First-principles data

crystal; symmetry; functional; shear modulus [GPa]; Young's modulus [GPa]; Poisson ratio; density [g/cm³]; hydrostatic bulk modulus [GPa]; universal anisotropy index; lab value
Ca2MgSnN; P4/mmm; DFT-r2SCAN; 46.5; 112; 0.20; 3.73; 61.2; 0.63; -
Mg₈Co; I4/mmm, #139; DFT-r2SCAN; 22.6; 57.4; 0.27; 2.28; 41.6; 8.4; -
Y4GaSeS2; P2/m; DFT-r2SCAN; 47.6; 119; 0.25; 5.11; 78.9; 1.1; -
Rb₂CO₃; P2₁/c, #14; DFT-r2SCAN; 10.8; 28.1; 0.30; 3.56; 18.2; 3.8; density = 3.47 g/cm³
Ba₅As₂OS; Cmc2₁, #36; r2SCAN+rVV10; 16.0; 41.4; 0.29; 5.03; 31.7; 1.8; -
RuPtGa₂; P4/mmm, #123; DFT-r2SCAN; 65.8; 179; 0.36; 12.9; 213; 0.37; -
brannerite-type ZnV₂O₆; C2/m, #12; DFT-r2SCAN; 37.2; 92.5; 0.24; 4.36; 27.2; 6.0; "bulk modulus = 129 GPa (monoclinic ambient phase, 300 K, high-pressure synchrotron powder XRD); ZnV2O6 (C2): density = 4350 kg/m³, or 4.35 g/cm³"
C₁₀H₆O₄N₄; Fmmm, #69; r2SCAN+rVV10; 17.1; 43.9; 0.28; 1.83; 19.2; 49; -